Calculated properties

Calculations on Ge2SiAs3 (C2/m) with r2SCAN meta-GGA yield a magnetization M of 0.00 μB/atom.

With HSE06 hybrid DFT, we obtain for Ag2InGaTe2Se2 (C2) a calculated lowest direct bandgap of 1.14 eV.

With r2SCAN+rVV10, we obtain for RbAg2SbS4 (P3221) a bulk modulus B$_0$ of 37 GPa.

With r2SCAN meta-GGA, we obtain for Cu$_4$Ti$_3$ (I4/mmm, No. 139) a bulk modulus B$_0$ of 149 GPa.

Measurements on Na6Si2Se7 (C2/c) find a volume of 25.80 Å³/atom (diffraction). With r2SCAN meta-GGA, we obtain for Na6Si2Se7 (C2/c) an atomic volume of 25.6 Å3/atom.

With HSEsol, we obtain for a neutral O vacancy in α-SrSiO3 (C2/c) (O-rich) an E$_{form}$ of 5.75 eV.

Calculations on Fe4AlSi3 (P4/mmm) with r2SCAN meta-GGA yield an enthalpy of formation of -0.29 eV atom⁻¹.

Calculations on Fe$_3$Ni$_{13}$ (P4/mmm, No. 123) with r2SCAN meta-GGA yield an atomic volume of 10.8 Å3/atom.

Calculations on Al$_4$La$_3$(001) surface (Immm, No. 71) with r2SCAN meta-GGA yield a work function Φ of 2.47 eV.

Calculations on Gd$_2$O$_5$Zr(110) surface (Pnma, No. 62) with r2SCAN meta-GGA yield a γ$_{surf}$ of 1.03 J m-2.

With r2SCAN+rVV10, we obtain for BaGe$_2$O$_5$(010) surface (Cmce, No. 64) a VBM depth below vacuum (semi-local functional) of 5.57 eV and a semilocal EA of 2.76 eV.

Calculations on a platinum substitutional on gallium (PtGa) in CuGaSSe (I2$_1$2$_1$2$_1$, No. 24) with the study of a defect (r2SCAN, against HSE06's band edges) yield a formation energy of the defect with the Fermi level at mid-gap, under growth conditions that favour it of 1.38 eV.

Calculations on GaPr$_2$Pt$_6$ (C2/m, No. 12) with r2SCAN meta-GGA yield a modulus of elasticity in shear of 52 GPa and a modulus of elasticity of 140 GPa.

With HSE06 with spin-orbit coupling, we obtain for Bi$_2$CaO$_5$ (Pbca, No. 61) a calculated band gap E$_g$ of 1.70 eV.

Calculations on CN$_3$Zr$_4$ (R$\bar{3}$m, No. 166) with OFR2 yield a density of 7.12 g cm⁻³ and a density of states at the Fermi level of 0.30 per eV per atom.

Calculations on La$_4$N$_4$OSr (I4/m, No. 87) with r2SCAN meta-GGA yield an atomic volume of 18.5 Å3/atom.

With r2SCAN meta-GGA, we obtain for Pb16CuZr12Ti3O48 (P1) (remark: the magnetic order is undecided) a magnetization M of 0.03 μB/atom.

With r2SCAN meta-GGA, we obtain for Cu$_2$S$_2$SiTe$_2$Zn(100) surface (C2, No. 5) a γ$_{surf}$ of 0.36 J m-2.

With HSE06 hybrid DFT, we obtain for CuAu2SbO4 (P1) a calculated band gap E$_g$ of 0.57 eV.

Calculations on CrB-type GaLa with r2SCAN meta-GGA yield an atomic volume of 28.1 Å3/atom.

Calculations on Zr5N2 (C2/c) with r2SCAN+rVV10 yield a modulus of elasticity in shear of 76 GPa and a modulus of elasticity of 195 GPa.

Calculations on a dilute Sn solute in Fe3Co4Ge2 (P-3m1) with r2SCAN meta-GGA yield a solution energy of Sn of 0.82 eV, an enthalpy of dissolution per Sn atom at saturation of 0.82 eV and a misfit volume of Sn of 7.2 Å³.

Calculations on Ga$_{16}$HHo$_4$Ni$_4$ (Cm, No. 8) (no spin) with r2SCAN meta-GGA yield an atomic volume of 16.1 Å3/atom.

Calculations on CdGaNO (Pca2$_1$, No. 29) with r2SCAN meta-GGA yield an enthalpy of formation of -0.93 eV atom⁻¹.

Calculations on B$_6$Fe$_5$ (Cmmm, No. 65) with r2SCAN+rVV10 yield a magnetization M of 0.82 μB/atom.

With r2SCAN meta-GGA, we obtain for B$_3$O$_9$RbZn$_4$(102) surface (P2/c, No. 13) a γ$_{surf}$ of 0.84 J m-2.

When CdO3Sn (Pnma) is measured, the band gap is 3.0 eV (powder). With HSE06 hybrid DFT, we obtain for perovskite CdO$_3$Sn a calculated lowest direct bandgap of 2.57 eV and a calculated band-gap energy (incl. SOC) of 2.57 eV.

Calculations on Bi$_3$InPd$_{12}$ (P4/mmm, No. 123) with r2SCAN meta-GGA yield an enthalpy of formation of -0.30 eV atom⁻¹.

With r2SCAN+rVV10, we obtain for Cu4MnSe4 (I-42m) a bulk modulus B$_0$ of 72 GPa.

With r2SCAN meta-GGA, we obtain for CsF$_4$Tl (Pbcm, No. 57) an atomic volume of 19.8 Å3/atom.

Calculations on Ag$_3$S$_4$Ta (P$\bar{4}$3m, No. 215) with HSE06 hybrid DFT yield a calculated band gap E$_g$ of 2.78 eV.

With r2SCAN meta-GGA, we obtain for Ga$_9$Ni$_2$Sc$_3$ (Immm, No. 71) a magnetization M of 0.00 μB/atom.